Computed values

Formula  Space group  System  lab value  Functional  Remark  Theoretical band gap [eV]
GaNi$_2$As  Pmn2$_1$  (100) surface, 10.4-Å-thick slab  -  LDA  -  0.00
palladium  -  thin film exposing the (10$\bar{1}$0) face, thickness ≈ 14 Å, Ru substituted for the outermost Pd  -  PBE  -  0.00
rhombohedral lithium niobate  R3c  (11$\bar{2}$0) surface, 5.2-Å-thick slab  bulk LiNbO3 (R3c): band gap = 4.0 eV (approximate)  HSE06@PBE  -  5.24
ordered Ge$_{0.2}$Si$_{0.8}$  C2/m  -  Ge0.2Si0.8 (alloy, amorphous): optical gap = 1.62 eV (film, hydrogenated (a-Si1-xGex:H), glow discharge)  HSE06@PBE  -  1.14
ZnLaSbO  P4/nmm  (100) surface, 4.2-Å-thick slab  -  r2SCAN  -  0.86
GeSb2Se4  R3m  sheet, 1 layer  -  LDA  doubtful: the gap is so narrow that the bands may be crossed or inverted  0.10
Al$_2$GaP$_3$  Imm2  (010) surface, 5.8-Å-thick slab  -  LDA  -  0.50
ordered Sc$_{0.5}$In$_{0.5}$N  I4$_1$/amd  (001) surface, 4.5-Å-thick slab  -  GLLB-SC  -  0.68
Sn$_3$AlZr$_5$  P6$_3$/mcm  -  -  PBEsol  -  0.00
ordered Al$_{0.25}$In$_{0.75}$P$_{0.5}$Sb$_{0.5}$  Fmm2  -  -  PBEsol  doubtful: the gap is so narrow that the bands may be crossed or inverted  0.07
NaLiAl2O4  C2/m  (010) surface, 5.7 Å film  -  HSE06@PBE  -  5.20
molybdenum diphosphide  Cmc2$_1$  (010) surface, 11.2-Å-thick slab  bulk MoP2 (orthorhombic Cmc21): band gap = 0 eV (metallic, no gap)  revPBE  -  0.00
mercuric sulfate  Pmn2$_1$  (100) surface, 9.8-Å-thick slab  bulk HgSO4 (Pmn21): band gap = 4.13 eV (298 K, UV-Vis-NIR transmittance)  HSEsol  -  3.07
indium monoselenide  -  2D sheet  -  PBE  -  1.75
ordered Hf$_{0.5}$Zr$_{0.25}$Ti$_{0.25}$Cl$_4$  P1  -  -  rev-vdW-DF2  -  2.38
ordered CuGa$_{0.5}$Al$_{0.5}$O$_2$  P$\bar{3}$m1  (11$\bar{2}$0) surface, 5.9-Å-thick slab  bulk CuGa0.5Al0.5O2 (alloy, R-3m): band gap = 2.84 eV (optical absorption)  PBE  -  0.97
BiSb$_3$Se$_3$Te$_3$  Cm  2D sheet, 2 layers thick  -  HSE06@PBE  -  0.56
zinc-blende mercury telluride  -  -  band gap = 0.0 eV (zincblende, 298 K, zero-gap, direct)  PBEsol0  doubtful: the run may have ended in a false, metastable or unconverged electronic or spin state  0.00
W4Mo3  I4/mmm  (110) surface, 4.4 Å film  -  PBEsol  -  0.00
A15 niobium-tin  -  -  band gap = 0 eV (A15, a metal, no gap)  SCAN  -  0.00
BeTe  F-43m  (110) surface, 11.9 Å film  bulk BeTe (F-43m): band gap = 2.8 eV  LAK  -  2.22
WTaO$_4$  P$\bar{4}$2$_1$m  -  -  WC  -  0.00
ordered Mg$_{0.5}$Zn$_{0.5}$SiAs$_2$  I$\bar{4}$  -  -  HSE06@PBE  -  1.78
yttrium fluoride  P$\bar{3}$m1  (10$\bar{1}$0) surface, 6.8-Å-thick slab  -  PBE  -  7.16